DFT results

N12 gives tetragonal ordered Hf₀.₅Zr₀.₅Au₄ (P4/m) a lowest zone-centre optic mode frequency (negative when imaginary) of 55.71 cm^-1. GGA-PBEsol gives monoclinic Ga₃AlN₃Sb (Cm) (under biaxial strain of -1.2% in the (001) plane) an average volume per atom of 14 Å³ per atom. GGA-PBEsol predicts that VFeRhPt (Pmmm) (+1% uniaxial strain along [001]) (remark: doubtful) has a magnetic moment of 0.4 μB/atom. SevenNet-l3i5 (machine-learned potential) predicts that tetragonal AlB₄N₅ (I4̄m2) has a ΔE_f of -1.1 eV per atom. HSE gives tetragonal Zr₂PdGa (P4/mmm) (remark: doubtful) an avg. Fermi velocity v_F of 3.833 10⁵ m/s. r²SCAN gives chalcopyrite AgInS2 (I-42d) (-1.5% biaxial strain in the (001) plane) a calculated energy gap of 0.8 eV. Experimentally, unstrained AgInS2 (chalcopyrite, I-42d) has a band gap of 1.87 eV (direct). r²SCAN predicts that rock-salt strontium sulphide (Fm3̄m) has an average electronic part of the relative permittivity of 4.270, a long-wavelength index of refraction (isotropic average) of 2.067 and an optical birefringence (extraordinary minus ordinary) of 0.000. In the lab, SrS (Fm-3m) shows an electronic permittivity of 4.4 (rock-salt) and a refractive index of 2.107 (B1, at 589 nm). HSE predicts that orthorhombic ordered Zn₀.₅Hg₀.₅S (Pmn2₁) (under biaxial strain of +1.5% in the (001) plane) has a lowest zone-centre optic mode frequency (negative when imaginary) of 22.46 cm^-1. vdW-DF-cx gives tetragonal copper(II) oxide (CuO) (P4₂/mmc) (under biaxial strain of +4.5% in the (100) plane) a density of electronic states g(E) within roughly 0.2 eV on either side of the Fermi level of 0.559 states/eV per atom, an avg. Fermi velocity v_F of 2.922 10⁵ m/s, a strain energy per atom of 39.91 meV atom⁻¹ and an average in-plane normal stress (+ tensile, − compressive) of 12.61 GPa. GFN1-xTB (tight binding) gives 3R-tungsten(IV) selenide (under biaxial strain of +0.5% in the (0001) plane) (remark: doubtful: it relaxed to a cell whose proportions differ from the given one's by over 8%) an average volume per atom of 19 Å³ per atom. Experiment gives unstrained WSe2 (P63/mmc) a volume of 20.26 Å³/atom (diffraction). HSEsol predicts that trigonal LuZr₃In₂ (P3̄m1) (in the unit cell of HfZr₃In₂) has a density of electronic states g(E) within roughly 0.2 eV on either side of the Fermi level of 0.630 states/eV per atom. GGA-PBEsol predicts that Mg4Mn3RuAl4 (Immm) has a formation energy referenced to the Pmmm phases of MgRuAl and MgMnAl of -13.01 meV atom⁻¹, a Poisson's ratio (Hill) of 0.228, a polycrystalline P-wave velocity of 6.206 km s⁻¹, an aggregate shear-wave velocity V_S of 3.683 km s⁻¹ and a θ_D from elastic constants of 462.4 K.